Crystal, Space group, Case, Functional, Remark, Result, lab value
CNaOP, "R3m, No. 160", -, SCAN, -, electron effective mass m* 1.38 m0, -
D022 Al3Ti, -, -, DFT (PBEsol), without LO-TO splitting, maximum zone-center phonon frequency (no LO-TO splitting) 350 1/cm, -
AgCuAl2, P2/m, -, DFT (PBEsol), -, DOS near EF (about ±0.2 eV) 0.320 states/eV per atom; Fermi-surface average of vF 8.768 10⁵ m/s; Voigt–Reuss–Hill shear modulus 35.60 GPa; Young's modulus (Voigt–Reuss–Hill average) 96.54 GPa; Poisson's ratio (Hill) 0.356; vL (polycrystal) 5.013 km s⁻¹, -
ordered MgSe0.75S0.25, "Pm-3m, No. 221", -, DFT (PBE), -, enthalpy of mixing ΔH_mix from the Fm-3m end members MgS and MgSe 16.17 meV per atom, -
zinc-blende CdTe, "F-43m, No. 216", "(001) biaxial strain, ε = +2.4%", Stillinger-Weber (force field), -, volume per atom 35.3 A^3/atom, unstrained CdTe (F-43m): volume = 34.01 Å³/atom (diffraction)
AlAsIn2P2, "P3m1, No. 156", -, r2SCAN+rVV10, -, hole effective mass (harmonic mean over directions) 0.212 m0, -
MAX-phase AlNTi2, -, "(0001) biaxial strain, ε = -2.4%", DFT (PBEsol), -, unit cell dimension a 2.894 Å; lattice parameter c 13.73 Å; crystal density 4.560 g/cm³; mean nearest-neighbor separation 2.234 Å; min. Al–1NN distance 2.809 Å; maximum distance from Al to its first-shell neighbors 2.894 Å, "unstrained AlNTi2 (P63/mmc): a = 2.999, c = 13.65 Å, density = 4.31 g/cm³ (ceramic)"
Al4CoOs3, "Im-3m, No. 229", -, DFT-LDA, -, calculated energy gap 0.00 eV, -
tetragonal rutile O2Sn, -, -, PBE0, -, calculated energy gap 3.48 eV, band gap = 3.6 eV (tetragonal)
BaGaHSi, "Cm, No. 8", -, DFT (PBEsol), doubtful, mean nearest-neighbor separation 2.123 Å; nearest-neighbor distance averaged over Ga atoms 1.740 Å, -
rock-salt CZr, "Fm-3m, No. 225", "(001) biaxial strain, ε = +2.25%", DFT (PBEsol), -, electron-phonon resistivity at 300 K 19.1 μΩ·cm, "unstrained CZr (cubic, Fm-3m): resistivity = 70 μΩ cm"
fluorite-type In2Pt, -, -, PET-OMAD-S (machine-learned potential), without LO-TO splitting, maximum zone-center phonon frequency (no LO-TO splitting) 137 1/cm, -
zinc-blende AlP, -, "(001) biaxial strain, ε = -1%", GFN1-xTB (tight binding), -, volume per atom 21.3 A^3/atom, -
AlAs2In2Sb, "I-4m2, No. 119", -, PET-OMAD-S (machine-learned potential), -, ΔHf -0.20 eV atom⁻¹, -
breithauptite (NiSb), "P63/mmc, No. 194", -, PET-OMAD-S (machine-learned potential), -, bulk modulus K 114 GPa, -
Ti2HfCN2, I4/mmm, -, DFT (PBEsol), -, "elastic stiffness coefficient c33 637.9 GPa; elastic stiffness coefficient c44 178.3 GPa; Drude plasma energy ħω_p averaged over directions 6.228 eV; ħω_p,ab 6.082 eV; intraband plasma frequency ωp (E ∥ c) 6.511 eV; directionally averaged resistivity–mean free path product 8.394 10⁻¹⁶ Ω m²", -